First-principles data

With PBE, we obtain for InAl5P6 (Cm) a calculated band gap Eg of 1.75 eV.
Calculations on HfTiSe₄ (P2₁/m, no. 11) with MACE-MPA-0 (machine-learned potential) yield a VRH shear modulus G of 21.78 GPa, a Hill-averaged Young's modulus of 56.96 GPa, a Poisson's ratio (Voigt–Reuss–Hill average) of 0.308, a longitudinal wave velocity of the polycrystalline aggregate of 3.415 km/s, a vt (polycrystal) of 1.799 km/s and an elastic Debye temperature θD of 212.8 K.
Calculations on SnTi₂O₆ (C222, no. 21) with rigid-ion Morse (force field) yield a VRH shear modulus G of 12.91 GPa and a Hill-averaged Young's modulus of 36.84 GPa.
With PBE+rVV10L, we obtain for body-centered cubic tantalum an elastic stiffness coefficient c44 of 79.39 GPa. Measurements on it find a C44 of 83 GPa (single crystal).
With LDA, we obtain for Cd₂SSe (Cm, no. 8) (Cm ordered phase, 50% dissimilar pairs) an E_rel (reference: Cm ordering, 44% unlike pairs) of -1.218 meV atom⁻¹.
Calculations on silica (Cmce, no. 64) with PBE+D3(BJ) yield a calculated band gap Eg of 6.25 eV. When SiO2 (phase not stated) is measured, the band gap is 9.0 eV (indirect).
Calculations on antifluorite Li2S (Fm-3m) with GW (G0W0 from PBE) yield a calculated smallest valence-to-conduction band gap at the same k-point of 6.005 eV.
With PET-MAD-S 1.6 (machine-learned potential), we obtain for Rb₄PF (P6̄m2, no. 187) an average volume per atom of 33.3 Å^3/atom.
With MACE-MPA-0 (machine-learned potential), we obtain for kutnohorite CaMnC₂O₆ an average volume per atom of 11.8 Å^3/atom.
With PET-OMAD-S (machine-learned potential), we obtain for Sn₃SSeTe (Cm, no. 8) a heat of formation of -0.36 eV per atom.
Calculations on Y2ScAlN4 (Cm) with PBEsol yield a heat of formation of -1.59 eV per atom.
With LAK, we obtain for MnPd₂ (Pnma, no. 62) a net spin moment of 0.00 μB/atom.
With PBE+D3(BJ), we obtain for SbB2As3 (P-6m2) (+1% biaxial strain in the (0001) plane) (remark: doubtful: the k-mesh, or the interpolation on it, may be too coarse) a nearest-neighbor distance averaged over all atoms of 2.213 Å, a minimum first-shell coordination distance d_min of Sb of 2.625 Å and a longest Sb–X distance (X = first-shell neighbor) of 2.625 Å.
Calculations on MnSnN₂ (P3m1, no. 156) with LDA yield a net spin moment of 0.56 μB/atom.
With PET-MAD-S 1.6 (machine-learned potential), we obtain for CdPbBi₂ (P4̄m2, no. 115) (remark: doubtful: it relaxed to a cell whose proportions differ from the given one's by over 8%) an average volume per atom of 31.6 Å^3/atom.
With LDA, we obtain for ScAlP₂ (P3m1, no. 156) a VRH shear modulus G of 16.06 GPa, a Hill-averaged Young's modulus of 45.02 GPa, an elastic stiffness coefficient c11 of 106.7 GPa, an elastic stiffness coefficient c12 of 56.84 GPa and an elastic stiffness coefficient c13 of 63.10 GPa.
Calculations on GeSi₃ (Imm2, no. 44) ((010) plane strained biaxially by +1.5%) with PBEsol (remark: without LO-TO splitting) yield a highest Γ-point phonon frequency of 482 cm⁻¹. In experiments on Si0.75Ge0.25 (diamond-type random alloy, Fd-3m), the highest zone-centre phonon is 502 cm⁻¹ (film, 300 K, Raman scattering).
With PBE, we obtain for PbZnTe2 (R-3m) a density of states N(E) averaged over approximately EF ± 0.2 eV of 0.173 states/eV per atom and a mean magnitude of the group velocity on the Fermi surface of 5.547 10⁵ m/s.
Calculations on Al₄PSb₃ (P4̄m2, no. 115) with GW (G0W0 from PBE) yield a calculated smallest valence-to-conduction band gap at the same k-point of 1.375 eV.
With PBEsol, we obtain for La2ScTiO6 (P4/mmm) (on the lattice of La2ScAlO6) a calculated band gap Eg of 0.00 eV.
Calculations on CrVO4-type iron vanadate ([010]–[001] shear strain: +0.75%) with PBEsol yield a highest spin magnetic moment among all atomic sites of 3.847 Bohr magnetons, an energy relative to the unstrained structure of 0.130 meV atom⁻¹ and a tangential stress of 0.470 GPa. Measurements on unstrained FeVO4 (P-1) find an ordered moment of 4.51 μB (for Fe, the largest of three sites, along the ellipse's major axis, at 2 K, by neutron diffraction).
Calculations on Zr₂NS (P4/mmm, no. 123) with SevenNet-0 (machine-learned potential) yield a bulk modulus K of 191 GPa.
With LDA, we obtain for Ga₃AlN₄ (P3m1, no. 156) ((0001) plane strained biaxially by +0.5%) a lattice parameter along the a axis of 3.156 Å, a unit-cell parameter c of 10.18 Å, a density of 5.526 g/cm³, a nearest-neighbor distance averaged over all atoms of 1.916 Å, a minimum first-shell coordination distance d_min of Ga of 1.928 Å and a longest Ga–X distance (X = first-shell neighbor) of 1.945 Å.
Calculations on Cd₄N₆ICl (C2, no. 5) with vdW-DF-cx yield an average volume per atom of 14.5 Å^3/atom.
With PBE+D3(BJ), we obtain for VW₂MoS₈ (P3m1, no. 156) (under 1 GPa) a net spin moment of 0.06 μB/atom.
With PBEsol, we obtain for Sr2BN2Br (R-3m) (-1% biaxial strain in the (0001) plane) a CBM effective mass of 0.37 m_e.
Calculations on TiTaCoAl (Pmmm, no. 47) with PET-OMat-S (machine-learned potential) yield a bulk modulus K of 150 GPa.
Calculations on TiO2 (P42/nmc) with r²SCAN+SOC (remark: doubtful) yield a hole eff. mass (directional harmonic avg.) of 1.260 m_e. Experimentally, TiO2 (anatase, I41/amd) has a hole mass of 0.8 m_e (298 K).
Calculations on Pb₂SSe (P4/mmm, no. 123) with PBEsol yield a minimum optical phonon frequency ω_min at the Γ point (imaginary modes negative) of 16.25 cm⁻¹.
With r2SCAN, we obtain for fluoroperovskite cesium calcium fluoride a lattice parameter along the a axis of 4.526 Å, a density of 4.120 g/cm³ and a nearest-neighbor distance averaged over all atoms of 2.450 Å. When it is measured, a = 4.552 Å (perovskite).
Calculations on Ti₂PtPdSi₄ (Pm, no. 6) ((100) plane strained biaxially by -1.2%) with PBE yield a lattice parameter along the a axis of 5.635 Å, a b-axis lattice constant of 3.701 Å, a unit-cell parameter c of 6.005 Å, a density of 6.756 g/cm³, a nearest-neighbor distance averaged over all atoms of 2.476 Å and a minimum first-shell coordination distance d_min of Ti of 2.531 Å.
With LDA, we obtain for MoSeTe (P-3m1) a hole eff. mass (directional harmonic avg.) of 1.217 m_e.